First-principles data

SrCaTiSnO6 in Pmmm, at 7.5 GPa | DFT (PBEsol) | volume: 12 Å3/atom
TaOSe in Cmmm | DFT (PBE) | volume: 17 Å3/atom
ordered Si₀.₅Sn₀.₅ in R3m, #160 | GFN1-xTB (tight binding) | volume: 28 Å3/atom
Ti₅Sn₃ in P6₃/mcm, #193 | MACE-MPA-0 (machine-learned potential) | volume: 19 Å3/atom; vs observed: volume 19.13 Å³/atom (diffraction)
Al2GaP2As in P3m1, -3% biaxial strain in the (10-10) plane | DFT (PBE) | volume: 21 Å3/atom
InGaAl2N4 in P3m1, -1% uniaxial strain along [1-100] | DFT (PBEsol) | volume: 12 Å3/atom
Pb₂SnSSe₂ in Immm, #71, -0.75% uniaxial strain along [100] | PET-OMat-S (machine-learned potential) | volume: 28 Å3/atom
NiAl in R3̄m, #166, started as C2/m | DFT (PBE) | volume: 13 Å3/atom; vs observed: NiAl (Pm-3m): volume 11.96 Å³/atom (diffraction)
CoNi₃Si₈ in Pmmm, #47, at 10 GPa | PET-OMat-S (machine-learned potential) | volume: 12 Å3/atom
GaSBr in Pmmn, #59 | SevenNet-0+D3(BJ) (machine-learned potential) | volume: 23 Å3/atom
TaNbMo₂S₈ in Imm2, #44, +1% biaxial strain in the (010) plane | PBE+D3(BJ) | volume: 18 Å3/atom
CoNi₂Cu₄ in Imm2, #44, +1.5% uniaxial strain along [010] | EAM (force field) | volume: 11 Å3/atom
CoNiGeSi in P4mm, #99, -3% biaxial strain in the (100) plane | DFT-LDA | volume: 11 Å3/atom
Li₆GeWS₈ in P4̄2m, #111 | PET-MAD-S 1.6 (machine-learned potential) | volume: 27 Å3/atom
LiI in Fm3̄m, #225 | PW91 | volume: 27 Å3/atom; vs observed: volume 27.00 Å³/atom (diffraction)
FePtPdNi in Pmm2, +1.2% biaxial strain in the (001) plane | DFT (PBE) | volume: 14 Å3/atom
Fe3AlB in Pm-3m | PET-OMat-S (machine-learned potential) | volume: 11 Å3/atom
cubic PbTiO₃ | TPSS | volume: 12 Å3/atom; vs observed: PbTiO3 (P4mm): volume 12.68 Å³/atom (298 K, diffraction)
ScCu₂InO₄ in P2/m, #10 | DFT (PBEsol) | volume: 13 Å3/atom
InAlN2 in P3m1 | DFT (PBE) | volume: 13 Å3/atom
Sr7CaTi8O24 in Pm-3m, -0.5% biaxial strain in the (111) plane | rigid-ion Morse (force field) | volume: 12 Å3/atom
CoGe2 in Cmce, +1% uniaxial strain along [010] | DFT (PBEsol) | volume: 14 Å3/atom
tetragonal Ruddlesden–Popper La₄Ni₃O₁₀, +0.5% uniaxial strain along [001] | DFT (PBEsol) | volume: 12 Å3/atom; vs observed: unstrained La4Ni3O10 (Cmce): volume 12.16 Å³/atom (diffraction)
MnFeAlSb in P2₁, #4, +1.5% uniaxial strain along [001] | SevenNet-0 (machine-learned potential) | volume: 15 Å3/atom